Computed values

When VCoSi (#216) (+3% (001) biaxial strain) is calculated with DFT-PBEsol, the average volume per atom is 13.3 Å^3/atom. As measured, unstrained VCoSi (Pnma) has a volume of 12.23 Å³/atom (293 K, diffraction). When Mg2CdZnO4 (Cm) is calculated with DFT-PBE, the average volume per atom is 13.3 Å^3/atom. When Ni₃Cu₃Sn₂ (#38) (+2.4% (001) biaxial strain) is calculated with DFT-PBEsol, the a is 4.348 Å, the unit-cell parameter b is 5.482 Å, the lattice parameter c is 8.981 Å, the volumetric mass density is 9.374 g/cm^3, the mean nearest-neighbour distance is 2.542 Å and the min. Cu–1NN distance is 2.492 Å. When fcc titanium is calculated with DFT-PBE, the N(E) within ~0.2 eV of EF is 1.725 states/eV per atom, the mean magnitude of the group velocity on the Fermi surface is 3.379 10⁵ m/s, the Hill-averaged shear modulus GH is 37.52 GPa, the isotropic Young's modulus in the Voigt–Reuss–Hill (VRH) scheme is 100.8 GPa, the c11 is 132.7 GPa and the c12 is 94.34 GPa. As measured, Ti (hcp, P63/mmc) has a Young's modulus of 117 GPa. As measured, Ti (α, P63/mmc) has a shear modulus of 45.6 GPa. We ran DFT-PBE on ScPd₃ (#221) (with the lattice vectors of LaPd₃) (remark: doubtful) and found that its N(E) within ~0.2 eV of EF is 0.622 states/eV per atom. We ran DFT-PBEsol on lithium nitrate (#167) (uniaxial strain ε = +0.75% along [112̄0]) and found that its a is 4.690 Å, its lattice parameter c is 14.87 Å, its volumetric mass density is 2.413 g/cm^3, its mean nearest-neighbour distance is 1.434 Å, its min. O–1NN distance is 1.260 Å and its longest center-to-vertex distance in the O coordination polyhedron is 1.261 Å. As measured, unstrained LiNO3 (R-3c) has a = 4.692, c = 15.22 Å and a density of 2310 kg/m³ (solid near melting temperature). When an ultrathin sheet of thallium(I) iodide (under an in-plane biaxial strain of +6%) is calculated with rev-vdW-DF2, the calculated Eg is 2.88 eV. We ran DFT-PBE on Sc₃PbC (#221) and found that its N(E) within ~0.2 eV of EF is 0.526 states/eV per atom. We ran DFT-PBEsol on Rb₄HCl₃ (#74) and found that its average volume per atom is 33.3 Å^3/atom. We ran DFT-PBE on w-boron nitride and found that its a is 2.553 Å, its lattice parameter c is 4.221 Å, its volumetric mass density is 3.460 g/cm^3, its mean nearest-neighbour distance is 1.566 Å, its min. N–1NN distance is 1.566 Å and its longest center-to-vertex distance in the N coordination polyhedron is 1.581 Å. Measurements on it find a = 2.54 Å (wurtzite, powder, X-ray diffraction) and a density of 3.48 g/cm³ (wurtzite, 300 K). We ran DFT-PBEsol on Nb₂TiVS₈ (#8) (+1% (001) biaxial strain) and found that its N(E) within ~0.4 eV of EF is 0.475 states/eV per atom, its electron spin polarization in an energy window around EF is 18.04 %, its maximum site-projected spin moment is 0.768 μ_B, its ΔE vs. the undeformed cell is 2.221 meV atom⁻¹ and its mean in-plane stress σ∥ (positive = tensile) is 1.649 GPa. When wurtzite CdS (P63mc) (-2% uniaxial strain along [11-20]) is calculated with Stillinger-Weber (force field), the average volume per atom is 24.5 Å^3/atom. Experimentally, unstrained CdS (P63mc) has a volume of 25.12 Å³/atom (diffraction).